cadmium mercury sulfide (CdHg₂S₃) (space group Cm), biaxially strained by -1% in the (100) plane / DFT-PBEsol / cell volume per atom 25.0 Å^3/atom
ZnSe (space group P3m1), on the lattice of ZnS / DFT-r2SCAN / computed electronic band gap 2.58 eV; vs experiment: ZnSe (F-43m): band gap = 2.7 eV (p-type)
Al₂NP (space group R3m), biaxially strained by +2% in the (112̄0) plane / DFT-PBEsol / strain energy 8.170 meV atom⁻¹ / ⟨σ∥⟩ (tension positive) 4.383 GPa
SnSi₆C₇ (space group R3m) / DFT-PBE / unit-cell edge length a 3.166 angstrom / c lattice constant 54.63 angstrom / density 3.902 g/cm^3 / mean distance to the closest neighbouring atom 1.906 angstrom
zinc-blende CdS (space group F-43m), at 6 GPa / DFT-PBEsol (remark: without LO-TO splitting) / ω_max(Γ) 270 cm⁻¹; vs experiment: CdS (F-43m): highest zone-centre phonon = 246 cm⁻¹ (film, 4.1 nm, 100 K, in situ resonant Raman)
GeSi₂O₆ (space group C222), 6 GPa / DFT-PBE / cell volume per atom 14.2 Å^3/atom
zinc-blende InP, under uniaxial strain of -1% in the [111] direction / WC / computed lowest direct bandgap 0.501 eV; vs experiment: unstrained InP (F-43m): band gap = 1.29 eV (298 K)
BiOCl (space group Pnma) / r²SCAN+D4 (remark: doubtful: it includes the strain energy of another functional's geometry) / formation energy per atom -1.40 eV per atom; vs experiment: BiOCl (P4/nmm): formation enthalpy = -87.3 kcal/mol (298 K)